Simulation summary

Within r2SCAN meta-GGA, RbAlC₄ (#180) is found to have a crystallographic density D_x of 1.54 g/cc, a decomposition energy ΔE_d (compound minus competing phases) of 349 meV per atom and a cohesive energy (E_coh) of 5.55 eV/atom.
YZrBi (I4/mmm) was studied in r2SCAN meta-GGA, where its E_f equals -0.68 eV/atom.
Experiment gives WO3 (P21/c) a volume of 13.22 Å³/atom (diffraction). WO3 (Ibam) was studied in r2SCAN+rVV10, where its cell volume per atom equals 13.5 Å^3/atom.
Li2Ag4O3 (C2/m) was studied in PBEsol, Reuss's bound at 300 K, where its Reuss-averaged bulk modulus at 300 K (PBEsol) equals 70 GPa.